Calculated properties

r2SCAN gives Rh2CaSi2 [No. 139] an a-axis lattice constant of 4.073 Å and a c-axis length of 10.01 Å. Measurements on it find a = 4.07 Å (powder X-ray diffraction).

PBEsol+SOC gives IrCr5 [No. 123] a net magnetization of 0.09 μB/atom.

PBEsol gives Ti2ScCaBa2O9 [No. 164] an elastic stiffness coefficient c33 of 276.5 GPa, an elastic stiffness coefficient c44 of 88.27 GPa, a maximum zone-centre phonon frequency ω_max of the modelled cell of 736.4 cm⁻¹, an isotropic Poisson ratio (VRH) of 0.266, a polycrystalline P-wave velocity of 7.292 km s⁻¹ and a transverse acoustic velocity vT in polycrystalline form of 4.117 km s⁻¹.

r2SCAN+rVV10 gives a (1 1 0)-oriented Fe3V2Ta surface [No. 123] (thickness t = 9.9 Å) a computed band gap of 0.00 eV.

PBEsol predicts that a (1 1 0)-oriented Sr2Si surface [No. 62] (thickness t = 4.3 Å) has a surface formation energy of 0.55 J/m2.

PBEsol gives a (1 0 0)-oriented NbTi2CN2 surface [No. 107] (thickness t = 4.6 Å) an E_vac − EF of 3.65 eV.

HSE06 gives a (1 1 0)-oriented LaSb surface [No. 123] (thickness t = 14.6 Å) (remark: doubtful) a density of states within about 0.2 eV of the Fermi energy of 0.321 states/eV per atom.

PBEsol predicts that a (001) film of VW (about 9 Å thick ({110} on the underlying cubic axes), with Cr for the outermost V) has an average nearest-neighbor distance of 2.550 Å, a distance between the outermost atomic planes of 6.325 Å and a nearest-neighbor distance between a substituted site and the rest of the film of 2.506 Å.

PBEsol gives BiCa4Te2Br [No. 139] a θD from elastic constants of 228.1 K.

HSE06 predicts that a (11-20)-oriented PdIr2Fe surface [No. 160] (thickness t = 4.0 Å) has a density of states within about 0.2 eV of the Fermi energy of 0.382 states/eV per atom, a spin polarization P close to the Fermi level of 29.94 % and a largest local spin magnetic moment μ_spin of 3.504 Bohr magnetons.

BEEF-vdW predicts that TaNb2Ge6 [C222] has a density of states within about 0.2 eV of the Fermi energy of 0.419 states/eV per atom.

PET-OMat-S (machine-learned potential) gives MgBeHg4S6 [Cm] a cell volume per atom of 23.6 Å³ per atom.

r2SCAN+rVV10 predicts that Ni3Co8 [No. 12] has a net magnetization of 1.52 μB/atom.

HSE06 gives AlSiP3 [No. 62] a heat of formation of -0.39 eV per atom.

HSE06 predicts that cobalt-site iridium (Ir_Co) in CoNbTa [No. 69] (substitution level 1/12) has a density of states within about 0.4 eV of the Fermi energy of 0.615 states/eV per atom.

rev-vdW-DF2 gives a sheet of α-SnSe [Pnma] (2 layers) an energy of cleavage of 0.49 J/m2.